DFT results

Compound, Space group, Method, Remark, Enthalpy of formation [eV/atom], experiment
Nb3TiC2Ge2, P3m1, PET-MAD-S 1.6 (machine-learned potential), -, -0.7, -
HfSn3S6Se2, P3m1, HSE06, doubtful: it includes the strain energy of another functional's geometry, -0.7, -
CsNa2Sb, R-3m, LDA, doubtful: it includes the strain energy of another functional's geometry, -0.4, -
intermetallic W4Mn3, R-3m, SevenNet-0 (machine-learned potential), -, 0.0, -
iron silicide Fe5Si, Cmmm, PBEsol, -, -0.2, -
MoRhNi2, P4/mmm, RPA@PBEsol, doubtful: it includes the strain energy of another functional's geometry, 0.0, -
calcium tin magnesium selenide Ca2SnMg2Se5, I4mm, PBEsol, -, -1.4, -
MoNb2Si3Ge3, C2, SOGGA11, -, -0.4, -
potassium tin iodide K2SnI6, P4/mnc, r²SCAN, -, -1.1, -
lead mercury selenide Pb4HgSe5, I4/mmm, PET-OMat-S (machine-learned potential), -, -0.4, -
Ti4CdC2As, P-6m2, LDA, doubtful: it includes the strain energy of another functional's geometry, -0.8, -
intermetallic LuMoFe, Imma, PBEsol, -, 0.0, -
Ba4Ni, Fdd2, MACE-MPA-0 (machine-learned potential), -, 0.0, -
Hf2SiGe3, C2, AM05, doubtful: it includes the strain energy of another functional's geometry, -0.6, -
intermetallic Eu3MgPt4, P4/mmm, PBEsol, -, -0.8, -
intermetallic FePt6Zn, P4/mmm, WC, doubtful: it includes the strain energy of another functional's geometry, -0.3, -
strontium cadmium sulfide Sr4CdS5, I4/mmm, PET-OMat-S (machine-learned potential), -, -1.8, -
SnGeSe2, C2, optB88-vdW, doubtful: it includes the strain energy of another functional's geometry, -0.4, -
tungsten molybdenum oxide WMoO6, P4/mmm, PBEsol, -, -2.1, -
GeSSe, Pm, LDA, doubtful: it includes the strain energy of another functional's geometry, -0.2, -
cadmium lead telluride CdPb4Te5, I4/mmm, vdW-DF3-opt1, doubtful: it includes the strain energy of another functional's geometry, -0.3, -
barium silicide Ba3Si4, Immm, SCAN+rVV10, doubtful: it includes the strain energy of another functional's geometry, -0.5, "Ba3Si4 (P42/mnm): formation enthalpy -354.9 kJ/mol (powder, Knudsen effusion vapour pressures)"
cobalt indium sulfide CoIn2S4, I-4, r²SCAN, doubtful: it includes the strain energy of another functional's geometry, -0.7, -
intermetallic Ti3Ru2Cu, P4/mmm, vdW-DF, doubtful: it includes the strain energy of another functional's geometry, -0.5, -
intermetallic Ir4In3Pb3, P2/m, rMS-RPBEl, -, 0.1, -
CuSiBiS, R3m, HSE06, -, -0.1, -
intermetallic La9Fe2Sn3, P-3m1, PET-OMat-S (machine-learned potential), -, -0.4, -
K3NaCl8F4, I4/mmm, vdW-DF2, doubtful: it includes the strain energy of another functional's geometry, -1.8, -
MnZn3S2Te2, R-3m, r²SCAN, -, -0.5, -
Ni2B3, P63/mmc, r²SCAN, -, 0.0, -
hafnium titanium rhodium germanide Hf3TiRh4Ge4, Pm, PBEsol, -, -0.9, -
Mo3S5Te, P3m1, optB88-vdW, doubtful: it includes the strain energy of another functional's geometry, -0.7, -